* Cu₂Y₃ [P4/mbm, tetragonal]: r²SCAN optical absorption per unit volume of a small spherical particle in water between 400 and 700 nm 22 μm²/μm³, optical absorption per unit volume of a small spherical particle in water between 700 and 1350 nm 5.6 μm²/μm³
* Ti6Nb2Bi [P21/m]: r²SCAN Bi 6p electron count per atom (filled states) 3.7, Bi 6p-band center vs. EF (occupied states) -3.89 eV
* CoTi₂Zn₂ [I4/mmm, tetragonal]: r²SCAN wavelength at the reflectance minimum 450 nm, R at the reflectance dip 51 %
* CoRuScZr [F-43m, cubic]: r²SCAN optical absorption per unit volume of a small spherical particle in water between 400 and 700 nm 11 μm²/μm³, optical absorption per unit volume of a small spherical particle in water between 700 and 1350 nm 5.1 μm²/μm³
* GeLa₂P₃Pd₄ [P-4m2, tetragonal]: r²SCAN formation energy per atom -1.0 eV atom⁻¹
* AgF₆Li₂Ni [P1, triclinic]: r2SCAN+U average Bader charge of Li 0.92 e, average Bader charge of Ag 1.25 e, average Bader charge of Ni 1.51 e, average Bader charge of F -0.77 e
* Mo₂Nb₃Ta₂ [C2/m, monoclinic]: r²SCAN shear modulus 59.3 GPa, Young modulus 162 GPa, Poisson coefficient 0.37, crystallographic density Dx 11.4 g/cm^3, bulk modulus (K) 206 GPa, universal anisotropy 0.47
* Sr2AgBr5 [C2/c]: r2SCAN+rVV10 density of states effective mass for electrons 0.36 m_e, CB effective density of states at 300 K 5.3e+18 cm^-3, energy separation to the next conduction band 1.64 eV, hole effective mass 1.0 m_e, hole density-of-states effective mass 1.6 m_e, effective density of states in the valence band at 300 K 5.2e+19 cm^-3
* C14H12N4O3 [P-1]: HSE computed minimum vertical gap between the valence and conduction bands 4.07 eV, computed band gap including spin-orbit coupling 4.07 eV
* C₁₂H₃₆AlCl₃O₆S₆ [R-3, rhombohedral]: r2SCAN+rVV10 computed band gap Eg 4.4 eV
* SbTiV₂ [Ama2, orthorhombic]: r²SCAN ρλ figure of merit along the worst transport axis 20.5 ×10⁻¹⁶ Ω m²
* Cl₂PdSe₂ [C2/m, monoclinic]: r2SCAN+rVV10 hole density-of-states effective mass 0.85 m_e, effective density of states in the valence band at 300 K 2e+19 cm^-3, energy separation ΔE to the next valence band 0.43 eV
* LaNiGa [Pnma]: r²SCAN free-carrier plasma energy without interband screening 2.81 eV, lowest unscreened intraband plasma energy over electric-field directions 2.47 eV, energy of the lowest plasmon mode 13.18 eV, solar absorptance of an opaque sample 43 %, light transmittance τv of a 10 nm layer 20 %, hyperbolic bandwidth 0.00 eV
* Al₅IrSc [P4/mmm, tetragonal]: r²SCAN average Bader volume per Sc atom 11.6 Å^3, average Bader volume per Ir atom 40.8 Å^3, average Bader volume per Al atom 13.3 Å^3
* Ag₂PuSe₄Tl₂ [C2/m, monoclinic]: HSE computed band gap Eg 0.9 eV
* Mg2Rh5AlSi2 [P4/mbm]: r²SCAN magnitude of e²qQ/h at the Al site 2.96 MHz, max. NQR freq. (Al) 0.887 MHz, Si-site Vzz -1.34 ×10²¹ V/m², (Vxx − Vyy)/Vzz at the Si site 0.53
* C8H6AgF6N4P [Fdd2]: HSE computed minimum vertical gap between the valence and conduction bands 3.74 eV, computed band gap including spin-orbit coupling 3.71 eV
* trigonal sodium uranyl tricarbonate: r2SCAN shifted to the HSE06 gap energy at which direct absorption first reaches 1 per micrometre 4.27 eV, computed absorption edge offset above Eg 0.00 eV, energy at which direct absorption first reaches 10 per micrometre 4.95 eV, 589 nm absorption coefficient due to k-conserving transitions 0.00 per μm, ideal PCE at 0.5 μm absorber thickness (direct transitions only) 0.0 %
* Ca₂Cu₃Ge [P6₃/mmc, hexagonal]: r²SCAN computed band gap Eg 0.0 eV
* cubic perovskite strontium zirconium oxide: r²SCAN average volume per atom 14 Å^3/atom [measured: SrZrO3 (Pnma): volume = 13.79 Å³/atom (diffraction)]
* La4Cu3O4Se4 [I-42m]: r²SCAN La-site Vzz 8.12 ×10²¹ V/m², (Vxx − Vyy)/Vzz at the La site 0.18, magnitude of e²qQ/h at the La site 40.5 MHz, max. NQR freq. (La) 8.64 MHz, Se-site Vzz -11.4 ×10²¹ V/m², (Vxx − Vyy)/Vzz at the Se site 0.48
* Cu₃Sn₄Sr₂Zn [P-4m2, tetragonal]: r²SCAN free-carrier plasma energy without interband screening 5.22 eV, lowest unscreened intraband plasma energy over electric-field directions 3.89 eV, energy of the lowest plasmon mode 12.10 eV, plasmonic FOM (−Re ε/Im ε) at 633 nm 0.17, solar absorptance of an opaque sample 40 %, light transmittance τv of a 10 nm layer 37 %
* In₂MoO₉Ra₃ [P-3m1, trigonal]: r²SCAN O 2p electron count per atom (filled states) 5.1, normalized first moment of the occupied O 2p projected density of states about the VBM -2.13 eV
* HfPd₇ [I4/mmm, tetragonal]: r²SCAN average Bader charge of Hf 1.88 e, average Bader charge of Pd -0.27 e